Simulation summary

formula & symmetry & case & theory & remark & result & measured \\
\hline
SnSi3 & P-4m2 & neutral missing Si atom (next to 4 Si), Si-rich limit, 32-atom supercell & PET-OMat-S (machine-learned potential) & - & ΔE_f 2.76 eV & - \\
GeSi2 & Pmna & Al substituting for Si (next to 4 Si), 1 in 16 & DFT-HSE06 & doubtful: it includes the strain energy of another functional's geometry & ΔE_sub 0.98 eV & - \\
hexagonal lanthana & - & Pb at the La position, site fraction 1/18 & B3PW91 & - & calculated maximum gap around the Fermi energy 3.204 eV; calculated gap between the highest occupied and lowest unoccupied levels 1.604 eV; net spin magnetic moment per cell 1 μB; maximum local spin moment 0.226 μB & undoped La2O3 (P-3m1): band gap = 5.34 eV (optical spectra) \\
Mg2Au9 & P-1 & neutral missing Au atom (site 1 of 5), Mg-rich limit, 33-atom supercell & DFT-PBEsol & - & ΔE_f 0.48 eV & - \\
AgCu8Se6 & R-3 & S substituting for Se, 1 in 12 & DFT (LDA) & - & density of states N(E) averaged over approximately E_F ± 0.4 eV 0.536 states/eV per atom & - \\
Pd3PtS8 & C2/m & - & DFT-r2SCAN & - & average distance d_avg from Pt to the 6 nearest atoms 2.501 Å; average distance d_avg from Pd to the 6 nearest atoms 2.521 Å & - \\
TaNbP4 & P1 & - & DFT-r2SCAN & - & a-axis lattice constant 3.295 Å; lattice constant b 4.729 Å; c 6.824 Å; volumetric mass density 6.874 g cm⁻³; mean nearest-neighbour distance 2.458 Å; average distance d_avg from P to the 6 nearest atoms 2.618 Å & - \\
rubidium cobalt fluoride & P4/mmm & Cu at the Co position, site fraction 1/6 & DFT-PBEsol & - & density of states N(E) averaged over approximately E_F ± 0.4 eV 0.684 states/eV per atom; spin polarization near E_F -21.35 %; net spin magnetic moment per cell 3.632 μB; maximum local spin moment 2.675 μB & - \\